First-principles data

Cs$_{3}$MnI$_{5}$ (space group I4/mcm, no. 140), Na$_{\mathrm{Cs}}$ (10-fold site), 1 out of 12
functional: r²SCAN+rVV10
theoretical width of the largest electronic gap close to E$_{F}$: 3.038 eV
theoretical E$_{LUMO}$ − E$_{HOMO}$: 3.038 eV

Na$_{3}$TaS$_{4}$ (space group I$\bar{4}$2m, no. 121)
functional: HSE
theoretical width of the largest electronic gap close to E$_{F}$: 3.765 eV
theoretical E$_{LUMO}$ − E$_{HOMO}$: 3.765 eV

YTiNO2 (space group I212121)
functional: evGW@r²SCAN
theoretical width of the largest electronic gap close to E$_{F}$: 2.604 eV
theoretical E$_{LUMO}$ − E$_{HOMO}$: 2.604 eV

Mg$_{3}$CdZn$_{3}$O$_{7}$ (space group Cm, no. 8), V$_{\mathrm{O}}^{×}$ (site 4 of 7), 28-atom simulation cell
functional: HSE
theoretical width of the largest electronic gap close to E$_{F}$: 2.566 eV
theoretical E$_{LUMO}$ − E$_{HOMO}$: 2.566 eV

MgPbSe$_{2}$ (space group C2/m, no. 12)
functional: HSE
theoretical width of the largest electronic gap close to E$_{F}$: 1.220 eV
theoretical E$_{LUMO}$ − E$_{HOMO}$: 1.220 eV

α-TeO$_{2}$, H$_{\mathrm{O}}$, 1 out of 16
functional: HSE
theoretical width of the largest electronic gap close to E$_{F}$: 1.744 eV
theoretical E$_{LUMO}$ − E$_{HOMO}$: 1.296 eV
net μ$_{spin}$ per cell: 1 Bohr magnetons
maximum spin magnetic moment on a single atom: 0.136 Bohr magnetons
measured: TeO2 (P41212): optical gap = 3.69 eV (from a Tauc plot for an indirect gap, at room temperature, by diffuse reflectance, on a powder)

InGa$_{4}$AlP$_{6}$ (space group Pmm2, no. 25), B$_{\mathrm{Ga}}$ (site 2 of 4), 1 out of 8
functional: revTPSS
theoretical width of the largest electronic gap close to E$_{F}$: 1.122 eV
theoretical E$_{LUMO}$ − E$_{HOMO}$: 1.122 eV

Cd$_{9}$AlZn$_{14}$O$_{24}$ (space group P31m, no. 157)
functional: HSE
theoretical width of the largest electronic gap close to E$_{F}$: 0.635 eV
theoretical E$_{LUMO}$ − E$_{HOMO}$: 0.000 eV

Fr5RbH2Cl4 (space group Cm), middle pair
functional: GGA-PBEsol
theoretical width of the largest electronic gap close to E$_{F}$: 2.638 eV
theoretical E$_{LUMO}$ − E$_{HOMO}$: 2.638 eV

NaLaOsH$_{6}$ (space group F$\bar{4}$3m, no. 216), Mg$_{\mathrm{Na}}$, 1 out of 8
functional: r²SCAN
theoretical width of the largest electronic gap close to E$_{F}$: 2.801 eV
theoretical E$_{LUMO}$ − E$_{HOMO}$: 0.000 eV

zircon-type ScVO$_{4}$ (space group I4$_{1}$/amd, no. 141), Au$_{\mathrm{Sc}}$, 1 out of 6
functional: GW (G0W0@r²SCAN)
theoretical width of the largest electronic gap close to E$_{F}$: 2.697 eV
theoretical E$_{LUMO}$ − E$_{HOMO}$: 2.697 eV
measured: undoped ScVO4 (I41/amd): optical gap = 3.49 eV (77 K, lowest band of the luminescence excitation spectrum)

In$_{2}$Al$_{3}$PSb$_{4}$ (space group Imm2, no. 44), As$_{\mathrm{Sb}}$ (site 2 of 4), 1 out of 20
functional: DD-RSH-CAM
theoretical width of the largest electronic gap close to E$_{F}$: 0.919 eV
theoretical E$_{LUMO}$ − E$_{HOMO}$: 0.919 eV

SrMoN$_{3}$ (space group P1, no. 1), Ge$_{\mathrm{N}}$ (site 4 of 6), 1 out of 18
functional: HISS
theoretical width of the largest electronic gap close to E$_{F}$: 1.250 eV
theoretical E$_{LUMO}$ − E$_{HOMO}$: 1.250 eV
net μ$_{spin}$ per cell: 1 Bohr magnetons
maximum spin magnetic moment on a single atom: 0.430 Bohr magnetons

Ba$_{3}$SeF$_{3}$ (space group R$\bar{3}$, no. 148), Sb$_{\mathrm{Se}}$, 1 out of 4
functional: GGA-PBEsol
theoretical width of the largest electronic gap close to E$_{F}$: 0.402 eV
theoretical E$_{LUMO}$ − E$_{HOMO}$: 0.000 eV

rhombohedral ScCuO$_{2}$, Fe$_{\mathrm{Cu}}$, 1 out of 7
functional: HSE
remark: doubtful: the cells may be in different spin or electronic states, so their differences needn't come from the stated change
theoretical width of the largest electronic gap close to E$_{F}$: 2.094 eV
theoretical E$_{LUMO}$ − E$_{HOMO}$: 2.094 eV
measured: undoped ScCuO2 (3-layer polytype, R-3m): optical gap = 3.88 eV (powder, UV-vis absorption spectra)

In$_{6}$GaAlN$_{8}$ (space group Pm, no. 6)
functional: r²SCAN
theoretical width of the largest electronic gap close to E$_{F}$: 0.448 eV
theoretical E$_{LUMO}$ − E$_{HOMO}$: 0.448 eV

β-As$_{2}$Te$_{3}$ (space group R$\bar{3}$m, no. 166)
functional: vdW-DF2
theoretical width of the largest electronic gap close to E$_{F}$: 0.249 eV
theoretical E$_{LUMO}$ − E$_{HOMO}$: 0.249 eV
measured: As2Te3 (amorphous): optical gap = 0.83 eV (298 K, from (αħω)^1/2 extrapolation)

CuCdGaS3 (space group Cm)
functional: r²SCAN
theoretical width of the largest electronic gap close to E$_{F}$: 0.566 eV
theoretical E$_{LUMO}$ − E$_{HOMO}$: 0.566 eV

NaInP (space group C2/m, no. 12), Pb$_{\mathrm{P}}$, 1 out of 12
functional: HSE
theoretical width of the largest electronic gap close to E$_{F}$: 0.544 eV
theoretical E$_{LUMO}$ − E$_{HOMO}$: 0.000 eV

cubic HfV$_{2}$O$_{7}$ (space group Pa$\bar{3}$, no. 205), Cd$_{\mathrm{V}}$, 1 out of 8
functional: HSE06+SOC
remark: doubtful
theoretical width of the largest electronic gap close to E$_{F}$: 2.776 eV

Pb$_{4}$S$_{3}$Se (space group P$\bar{1}$, no. 2)
functional: DD-RSH-CAM
remark: doubtful: the k-mesh, or the interpolation on it, may be too coarse
theoretical width of the largest electronic gap close to E$_{F}$: 0.573 eV
theoretical E$_{LUMO}$ − E$_{HOMO}$: 0.573 eV

cubic BaZrO$_{3}$, Mg$_{\mathrm{Ba}}$, 1 out of 8
functional: GW (G0W0@HSE06)
theoretical width of the largest electronic gap close to E$_{F}$: 5.327 eV
theoretical E$_{LUMO}$ − E$_{HOMO}$: 5.327 eV
measured: undoped BaZrO3 (perovskite, Pm-3m): band gap = 5.0 eV (powder, optical spectroscopy)

BaWO4 (space group C2/c)
functional: LDA
theoretical width of the largest electronic gap close to E$_{F}$: 4.613 eV
theoretical E$_{LUMO}$ − E$_{HOMO}$: 4.613 eV

MgVO$_{3}$ (space group Cmcm, no. 63), Zn$_{\mathrm{V}}$, 12.5% Zn doping
functional: HSE
remark: doubtful
theoretical width of the largest electronic gap close to E$_{F}$: 1.211 eV

HfPt$_{2}$S$_{3}$Se$_{3}$ (space group P3m1, no. 156), Te$_{\mathrm{Se}}$ (site 2 of 3), 1 out of 12
functional: HSE06+D3(BJ)
theoretical width of the largest electronic gap close to E$_{F}$: 0.551 eV
theoretical E$_{LUMO}$ − E$_{HOMO}$: 0.551 eV

SnGe$_{4}$Te$_{5}$ (space group Cm, no. 8)
functional: LDA
theoretical width of the largest electronic gap close to E$_{F}$: 0.333 eV
theoretical E$_{LUMO}$ − E$_{HOMO}$: 0.333 eV

MgCd$_{2}$Zn$_{2}$Se$_{5}$ (space group R3m, no. 160)
functional: DD-RSH-CAM
theoretical width of the largest electronic gap close to E$_{F}$: 2.420 eV
theoretical E$_{LUMO}$ − E$_{HOMO}$: 2.420 eV

monoclinic ZrO$_{2}$ (space group P2$_{1}$/c, no. 14), Au$_{\mathrm{Zr}}$, 1 out of 8
functional: WC
remark: doubtful
theoretical width of the largest electronic gap close to E$_{F}$: 1.610 eV
measured: undoped ZrO2 (P21/c): band gap = 5.5 eV

InGa$_{6}$As$_{3}$Sb$_{4}$ (space group Imm2, no. 44), V$_{\mathrm{Ga}}^{×}$ (site 4 of 6), 28-atom simulation cell
functional: HSE
theoretical width of the largest electronic gap close to E$_{F}$: 0.372 eV
theoretical E$_{LUMO}$ − E$_{HOMO}$: 0.000 eV

Ge3SSeTe (space group P1), neutral sulfur-site vacancy (VS) (site 1 of 2), 36 atoms per supercell
functional: HSE12s
theoretical width of the largest electronic gap close to E$_{F}$: 0.321 eV
theoretical E$_{LUMO}$ − E$_{HOMO}$: 0.321 eV

keatite (SiO$_{2}$) (space group P4$_{3}$2$_{1}$2, no. 96), Ag$_{\mathrm{Si}}$ (site 1 of 2), 1 out of 12
functional: HSE
theoretical width of the largest electronic gap close to E$_{F}$: 3.979 eV
theoretical E$_{LUMO}$ − E$_{HOMO}$: 1.416 eV
net μ$_{spin}$ per cell: 1 Bohr magnetons
maximum spin magnetic moment on a single atom: 0.318 Bohr magnetons
measured: undoped SiO2 (phase not stated): band gap = 9.0 eV (indirect)

GeSi$_{2}$ (space group Pmna, no. 53), Al$_{\mathrm{Si}}$ (next to 4 Si), 1 out of 16
functional: BLYP
remark: doubtful: the k-points may have missed a band edge, or a crossing of bands
theoretical width of the largest electronic gap close to E$_{F}$: 0.618 eV